When a (1 0 0)-oriented In3Al2P5 surface (I-4m2) (8.1 Å film) is calculated with r2SCAN, the electron affinity is 4.1 eV. When Si(Ga) in GaAlP2 (P-4m2) (1 in 8) is calculated with PBE (remark: doubtful), the substitution energy is 1.4 eV. We ran PW91 on Ba2NbRuO6 (Fm-3m) and found that its formation energy is -2.5 eV per atom. When SrAlGe (P-6m2) is calculated with r2SCAN, the lattice constant a is 4.297 Å and the lattice constant c is 4.779 Å. When it is measured, a = 4.294, c = 4.72 Å (single crystal, 160 K, single-crystal X-ray diffraction). When FeCoSeTe (Pmm2) is calculated with rev-vdW-DF2, the volume is 20 Å³ per atom. We ran SevenNet-l3i5 (machine-learned potential) on a (0 1 0)-oriented TiVO4 surface (Cmmm) (13.2 Å film) and found that its surface energy is 0.4 J/m². We ran SevenNet-0+D3(BJ) (machine-learned potential) on V(N) (q = 0) (site 2 of 2) in Hf2N2ClBr (R3m) (24-atom cell, from the pure elements) and found that its formation energy is 4.1 eV. When an atomically thin sheet of InGaSSe (R3m) (1 layer) is calculated with rev-vdW-DF2 (remark: doubtful: it includes the strain energy of another functional's geometry), the formation energy is -0.5 eV per atom. We ran PBE on the (010) surface of M'-YTaO4 (P2/c) (16.3 Å film) and found that its ionization energy is 7.6 eV. We ran MACE-MPA-0 (machine-learned potential) on a neutral Ti vacancy in TiZrN2 (P4/mmm) (32-atom cell, from the pure elements) and found that its formation energy is 2.5 eV. When a (1 1 1)-oriented surface of awaruite (Ni3Fe) (8.1 Å film) is calculated with PBEsol, the work function is 5.2 eV. We ran PBE on a neutral In-on-Ga antisite in InGaZnO4 (R3m) (28-atom cell) and found that its mean outward shift of the defect site's first shell of neighbours is 0.126 Å and its largest shift of a host atom is 0.154 Å. When an atomically thin sheet of SnPt2S2Te2Se2 is calculated with HSE06 (remark: doubtful: it includes the strain energy of another functional's geometry), the energy of mixing from SnPt2S2Se4 and SnPt2S2Te4 as such sheets is 3.451 meV/atom. We ran PBE+D3(BJ) on I(Se) (site 2 of 7) in W4Se7Te (P3m1) (1 in 21) (remark: doubtful) and found that its net spin moment of the cell is 0.188 μB and its largest spin moment on one atom is 0.029 μB. When a (0 0 1)-oriented simple cubic Ge surface (16.3 Å film) is calculated with RPBE (remark: doubtful: it includes the strain energy of another functional's geometry), the surface energy is 0.3 J/m². When Ge (Fd-3m) is measured, the surface energy is 1.06 J/m² ({111} implied). We ran LDA on an atomically thin sheet of rhombohedral BiI3 (R-3) (3 layers) and found that its cleavage energy is 0.1 J/m².